First-principles data

DFT (PBE) gives Li2MoO4 (space group I-42m) a volume per atom of 14.0 Å³/atom. In the lab, Li2MoO4 (R-3) shows a volume of 13.49 Å³/atom (150 K, diffraction).
HSE06 hybrid DFT gives CsTl2GaF6 (space group P21/m) a volume per atom of 19.7 Å³/atom.
r2SCAN+rVV10 predicts that RbAuTe (space group Pnma) has a volume per atom of 35.7 Å³/atom. In experiments on RbAuTe (P63/mmc), the volume is 32.81 Å³/atom (diffraction).
r2SCAN meta-GGA predicts that hexagonal K$_2$HfS$_3$ (space group P6$_3$/mcm, hexagonal) has a volume per atom of 24.9 Å³/atom.
r2SCAN meta-GGA predicts that tetragonal RbCaRh$_4$SiP$_3$ (space group I4/mmm, tetragonal) has a volume per atom of 18.6 Å³/atom.
r2SCAN+U gives triclinic BaFe(SO$_4$)$_2$ (space group P-1, triclinic) a volume per atom of 13.7 Å³/atom.
r2SCAN+U+rVV10 predicts that rhombohedral MnGe$_3$O$_7$ (space group R-3, rhombohedral) has a volume per atom of 11.2 Å³/atom.
DFT (PBE) predicts that Ta5ReRu2Os2 (space group R-3m) (no spin) has a volume per atom of 16.2 Å³/atom.
DFT (PBE) gives rhombohedral LuAP (LuAlO$_3$) (space group R-3c, rhombohedral) a volume per atom of 10.2 Å³/atom.
r2SCAN meta-GGA gives tetragonal ErPaO$_4$ (space group P4/mmm, tetragonal) a volume per atom of 12.6 Å³/atom.
r2SCAN meta-GGA predicts that LuZrNi4B (space group F-43m) has a volume per atom of 14.4 Å³/atom.
r2SCAN+rVV10 gives K4NaTe3 (space group I4/m) a volume per atom of 34.7 Å³/atom.
r2SCAN+U gives tetragonal Mg$_2$MnO$_3$ (space group I4/mmm, tetragonal) a volume per atom of 9.9 Å³/atom.
r2SCAN meta-GGA gives hexagonal Ca$_6$La$_3$Os (space group P6$_3$/mmc, hexagonal) a volume per atom of 40.1 Å³/atom.
r2SCAN meta-GGA gives orthorhombic Zr$_2$IBr$_2$Cl$_3$ (space group Amm2, orthorhombic) a volume per atom of 34.1 Å³/atom.
r2SCAN+rVV10 gives tetragonal Cs$_2$SnI$_2$Br$_4$ (space group P4$_2$/mnm, tetragonal) a volume per atom of 37.8 Å³/atom.
r2SCAN+U predicts that orthorhombic lithium nickel oxide (LiNiO$_2$) (space group Pmmn, orthorhombic) has a volume per atom of 8.3 Å³/atom.
r2SCAN+rVV10 gives YPtAs (space group P63/mmc) a volume per atom of 19.9 Å³/atom.
r2SCAN+rVV10 gives monoclinic ordered FeSe$_{1.5}$S$_{0.5}$ (space group Pm, monoclinic) a volume per atom of 15.6 Å³/atom.
DFT (PBE) predicts that Sc4SiSb2 (space group I4/mcm) has a volume per atom of 22.9 Å³/atom.
HSEsol gives tetragonal Cd$_2$GeSe$_4$ (space group I-4, tetragonal) a volume per atom of 26.1 Å³/atom.
r2SCAN+rVV10 gives trigonal VSeCl (space group P-3m1, trigonal) a volume per atom of 21.6 Å³/atom.
r2SCAN+U gives CuMnVO6 (space group P21/m) a volume per atom of 11.9 Å³/atom.
r2SCAN meta-GGA predicts that Ti3Re3Si2B (space group P-62m) (no spin) has a volume per atom of 13.4 Å³/atom.